Computed values

## CoPt2Cu3 (Pmmm)
hybrid DFT (HSE06) results
polycrystalline longitudinal sound velocity: 4.335 km/s
transverse sound velocity vt of the polycrystalline aggregate: 2.178 km/s
elastic-constant Debye temperature TD: 306.9 K

## CoPd2Sb8 (P-1)
BEEF-vdW results
electronic density of states near the Fermi level (within about 0.4 eV): 0.431 states/eV per atom

## MoNi3 (P6_3/mmc)
EAM (force field) results
softest optical mode frequency at q = 0 (negative if unstable): -91.00 1/cm

## Pt3Al (I4/mmm)
RPA@r2SCAN results
heat of formation: -0.60 eV atom⁻¹
experimental value: Pt3Al (P4/mbm): formation enthalpy = -280 kJ/mol (quoted from the de Boer 1988 and Pretorius 1991 compilations)

## Y2Ni4AlGe3 (P-4m2), +1.5% [100] uniaxial strain
r2SCAN+rVV10 results
electronic density of states near the Fermi level (within about 0.2 eV): 0.577 states/eV per atom

## Co3Au3Sn2 (Pm), same cell size and shape as Co3Cu3Sn2
DFT (PBEsol) results
mean nearest-neighbor separation: 2.518 Å
average of the 12 shortest interatomic distances from the Au site: 2.649 Å

## C2H9N4O4As (Cc)
rVV10 results
computed bandgap: 4.49 eV

## LuCuBi2 (P4/nmm)
DFT (PBEsol) results
electronic density of states near the Fermi level (within about 0.2 eV): 0.330 states/eV per atom